{"compound": "ordered Mg₀.₅Cd₀.₅Sn₀.₅Ge₀.₅O₃", "space_group": "R3", "method": "SevenNet-l3i5 (machine-learned potential)", "lowest optical-branch frequency at the BZ center (negative for an imaginary mode) [1/cm]": 120.9}
{"compound": "MgAg", "space_group": "R-3m", "system": "-4.5% biaxial strain in the (0001) plane", "method": "r²SCAN+D4", "remark": "doubtful", "average band velocity magnitude at EF [10⁵ m/s]": 11.31}
{"compound": "SiGe", "space_group": "Pnma", "method": "GFN1-xTB (tight binding)", "theoretical band gap [eV]": 0.00, "expt.": "Si0.5Ge0.5 (alloy, amorphous): optical gap = 1.45 eV (film, hydrogenated a-Si,Ge:H, about 50 at.% Ge, glow discharge, Tauc plot)"}
{"compound": "LuSBr", "space_group": "Pmmn", "method": "rev-vdW-DF2", "average electron effective mass [m0]": 0.60}
{"compound": "L11 PtCu", "system": "+1% biaxial strain in the (0001) plane", "method": "PBE", "length of lattice vector a [angstrom]": 2.763, "unit-cell parameter c [angstrom]": 12.89, "density [g cm⁻³]": 15.12, "mean nearest-neighbour distance [angstrom]": 2.676, "shortest Pt nearest-neighbour distance [angstrom]": 2.676, "longest center-to-vertex distance in the Pt coordination polyhedron [angstrom]": 2.763, "expt.": "unstrained PtCu (hongshiite, R-3m): density = 15.63 g/cm³; unstrained PtCu (L1_1 (rhombohedral, ordered), R-3m): a = 2.7, c = 12.9 Å"}
{"compound": "zinc metagermanate", "space_group": "C2/m", "method": "PBE", "Debye characteristic temperature from elastic data [K]": 452.9}
{"compound": "ordered Mg₀.₅Cd₀.₅Te", "space_group": "R3m", "system": "-2% biaxial strain in the (0001) plane", "method": "PBEsol", "strain along the (0001) plane normal [%]": 1.773}
{"compound": "Fe₂Co₃Ni₃", "space_group": "Pmmm", "method": "LDA", "electronic density of states near the Fermi level (within about 0.2 eV) [states/eV per atom]": 0.950, "spin polarization near the Fermi level [%]": -30.40, "maximum site-projected spin moment [Bohr magnetons]": 2.481}
{"compound": "Mo3TiS5Se3", "space_group": "P3m1", "method": "PBE+D3(BJ)", "density [g cm⁻³]": 5.533, "mean nearest-neighbour distance [angstrom]": 2.447, "length of lattice vector a [angstrom]": 3.232, "unit-cell parameter c [angstrom]": 24.32, "average distance from the Ti site to its 6 nearest neighbors [angstrom]": 2.408}
{"compound": "delta-tantalum nitride", "method": "RPBE", "V/N [Å3/atom]": 10.9, "expt.": "TaN (P6/mmm): volume = 11.31 Å³/atom (diffraction)"}
{"compound": "NaAg4Sb2", "space_group": "R-3m", "system": "-1.5% uniaxial strain along [1-100]", "method": "PET-OMat-S (machine-learned potential)", "V/N [Å3/atom]": 23.5}
{"compound": "wurtzite ZnO", "space_group": "P63mc", "system": "+3.6% shear strain between [0001] and [11-20]", "method": "PBE", "remark": "doubtful", "relative permittivity εr (electronic contribution, averaged over directions)": 5.768, "mean long-wavelength refractive index": 2.402, "expt.": "unstrained ZnO (P63mc): electronic permittivity = 3.7 (optical frequencies), refractive index = 2.029 (at 589 nm)"}
{"compound": "LiSbO₂", "space_group": "P3m1", "method": "PBE+D3", "V/N [Å3/atom]": 15.2}
{"compound": "ordered Hg₀.₅Zn₀.₅S", "space_group": "P2", "system": "-1.2% uniaxial strain along [001]", "method": "PET-OMAD-S (machine-learned potential)", "V/N [Å3/atom]": 19.7}
{"compound": "geikielite (magnesium titanate)", "method": "PBE", "theoretical band gap [eV]": 3.56, "expt.": "band gap = 3.7 eV (298 K)"}
{"compound": "TaVSe5", "space_group": "I4mm", "method": "r²SCAN", "electronic density of states near the Fermi level (within about 0.2 eV) [states/eV per atom]": 0.480, "spin polarization near the Fermi level [%]": 61.06, "maximum site-projected spin moment [Bohr magnetons]": 1.263}